| compound | space group | system | theory | remark | result | experimental value |
|---|---|---|---|---|---|---|
| FeMoAs$_{2}$ (iron molybdenum arsenide) | Pmn2$_{1}$, orthorhombic | - | r2SCAN meta-GGA | doubtful: it includes the strain energy of another functional's geometry | formation energy -0.17 eV per atom | - |
| Ge$_{5}$Si$_{7}$ | Cm, monoclinic | neutral silicon vacancy defect (Vac$_{\mathrm{Si}}$) (site 6 of 7), 36-atom cell, Si-rich | DFT (PBE) | doubtful: it includes the strain energy of another functional's geometry | formation energy 2.54 eV | - |
| Cs$_{4}$NaLiSb$_{2}$Cl$_{12}$ | I4/mmm, tetragonal | - | DFT (PBE) | - | mean electron effective mass 0.23 electron masses | - |
| Sn$_{2}$SiGeO$_{8}$ | P1, triclinic | - | DFT (PBE) | - | volume 19.9 Å³ per atom | - |
| Ti-W compound Ti$_{2}$W$_{3}$ | C2/m, monoclinic | (100) slab, 6.4 Å film | DFT (PBE) | doubtful: it includes the strain energy of another functional's geometry | surface energy 3.45 J/m² | - |
| NbW2MoSe8 | Pmm2 | - | PBE+D3(BJ) | - | lattice constant a 3.314 Å; lattice constant b 12.62 Å; lattice constant c 5.742 Å | - |
| CoNiSi$_{4}$ (cobalt nickel silicide) | P4/mmm, tetragonal | neutral silicon self-interstitial (Si$_{\mathrm{i}}$), 24-atom cell | DFT (PBE) | - | largest shift of a host atom 0.197 Å | - |
| Ti4CN | I-4m2 | (100) surface, 6.2 Å film | vdW-DF-cx | - | density of states within about 0.2 eV of the Fermi level 0.723 states/eV per atom | - |
| orthorhombic perovskite calcium manganate | - | - | DFT-LDA | not the ground state | volume 9.9 Å³ per atom | - |
| rutile vanadium dioxide | P4$_{2}$/mnm, tetragonal | - | DFT (PBEsol) | - | volume 9.6 Å³ per atom | volume 9.77 Å³/atom (diffraction) |
| aluminum monoxycarbide (Al$_{2}$CO) | Ima2, orthorhombic | (100) slab, 7.9 Å film | DFT-LDA | - | electron affinity 4.86 eV | - |
| BiSbSe$_{2}$Te | P2/m, monoclinic | ultrathin sheet, 2 layers | r2SCAN+rVV10 | - | ionization potential 5.46 eV | - |
| In$_{2}$AlN$_{3}$ (indium aluminum nitride) | Cm, monoclinic | - | DFT (PBE) | - | bulk modulus 142 GPa | - |
| ScTaRu$_{2}$Si$_{2}$ (scandium tantalum ruthenium silicide) | Pmn2$_{1}$, orthorhombic | neutral ruthenium-on-tantalum antisite defect (Ru$_{\mathrm{Ta}}$), 24-atom cell, from the pure elements | DFT (PBE) | - | formation energy 0.71 eV | - |
| ordered Zr$_{0.5}$Ti$_{0.5}$O$_{2}$ | P2/c, monoclinic | - | DFT (PBE) | - | volume 13.2 Å³ per atom | - |
| MoWGe$_{2}$Si$_{2}$ | I4$_{1}$md, tetragonal | - | PET-OMat-S (machine-learned potential) | - | volume 14.5 Å³ per atom | - |